YIn₃O₃ (No. 129) / r²SCAN / calculated band gap E_g 0.00 eV
Nb2Cr4C3 (Amm2) / r²SCAN / net magnetic moment μ 0.00 μB per atom
ordered AlTe₀.₅S₂.₅ (No. 1) / r²SCAN+rVV10 / calculated min. direct gap 1.78 eV
YPdRuO₅ (No. 58) / r²SCAN / maximum local magnetic moment 1.24 μB / μ_0M 0.00 T / ferromagnetic stabilization energy relative to the lowest competing magnetic order -147 meV per magnetic atom
GaSe (No. 82), (3 0 1) surface / r²SCAN+rVV10 / surface energy σ 0.52 J/m^2
Th₃SbAs₃ (No. 161) / r²SCAN+rVV10 / atomic volume 26.2 Å³ per atom
Mo2SiO7 (C2) / r²SCAN+rVV10 / ΔH_f -2.35 eV atom⁻¹
Ba3Zn3N4 (Pmmm) / r²SCAN / net magnetic moment μ 0.03 μB per atom
m-LaNbO₄ / r²SCANh / ΔH_f -3.45 eV atom⁻¹
ScSiSe (No. 164) / r²SCAN+rVV10 / ΔH_f -1.05 eV atom⁻¹
ScNi (No. 221) / r²SCAN / energy released on H₂ uptake 1.85 eV per molecule / gravimetric H₂ uptake in the first step 0.97 %
Zr₃V₃C (No. 227) / GGA-PBEsol / net magnetic moment μ 0.00 μB per atom
TcRu₃ (No. 187) / isotropic Eliashberg theory in r²SCAN / T_c obtained from the isotropic Eliashberg equations with the r²SCAN functional 3.2 K
Mg₂FeGaMo₂O₈ (No. 51) / r²SCAN+U / atomic volume 11.1 Å³ per atom
SrCaCrTiO6 (P42/n) / r²SCAN+U / modulus of elasticity in shear 111 GPa / elastic modulus (E) 280 GPa
Ca2Cu2Te3 (P-3m1) / r²SCAN / atomic volume 26.8 Å³ per atom
Mg₂Rh₂O₅ (No. 1), no spin / r²SCAN+U / atomic volume 10.1 Å³ per atom
WO3 (P6mm) / r²SCAN+U / calculated density 6.34 g/cm^3 / energy above the lowest-energy combination of other phases 18 meV atom⁻¹; vs experiment: WO3 (P21/c): density 7.16 g/cm³
Nd₂Fe₃CoSi₄ (No. 21) / r²SCAN / modulus of elasticity in shear 71 GPa / elastic modulus (E) 174 GPa
Ni₄Co₃V₉B₁₈N₁₈Cl₃₂ (No. 156) / r²SCAN+rVV10 / K_0 54 GPa
VO (Pm-3m), double counting: following, bands: r2scan, kelvin: 600 / r²SCAN+DMFT at 600 K, paramagnetic / calculated paramagnetic-phase band gap from dynamical mean-field theory 0.0 eV / correlation-induced mass enhancement calculated with DMFT 1.50
CoNiPd₂ (No. 10) / r²SCAN / maximum local magnetic moment 2.20 μB / μ_0M 0.75 T / absolute spin polarisation at the Fermi level 65 % / ferromagnetic stabilization energy relative to the lowest competing magnetic order 12 meV per magnetic atom
LiMn2Ga (Fm-3m), (221) surface / r²SCAN / surface energy σ 1.33 J/m^2
Ba₇Ir₆O₁₉ (No. 12) / r²SCAN / modulus of elasticity in shear 48 GPa / elastic modulus (E) 125 GPa
Ag₂CrSi (No. 99) / r²SCAN / net magnetic moment μ 0.03 μB per atom
Sb(BF4)F4 (Cmcm) / r²SCAN+rVV10 / modulus of elasticity in shear 9 GPa / elastic modulus (E) 22 GPa
Ag₃AlP₂ (No. 194) / r²SCAN+rVV10 / ΔH_f 0.11 eV atom⁻¹
Cu₃WO₅ (No. 7) / r²SCAN+U / calculated band gap E_g 0.31 eV
AuTaWTe₅ (No. 11) / r²SCAN+rVV10 / net magnetic moment μ 0.00 μB per atom
MnAl₂Sn (No. 1) / r²SCAN / atomic volume 19.7 Å³ per atom
rock-salt YAs (Fm-3m) / GGA-PBEsol / atomic volume 23.7 Å³ per atom; vs experiment: volume 24.21 Å³/atom (diffraction)
YMnO3 (P63cm) / r²SCAN+U / calculated density 5.12 g/cm^3 / energy above the lowest-energy combination of other phases -30 meV atom⁻¹; vs experiment: density 5.14 g/cm³ (hexagonal, single crystal)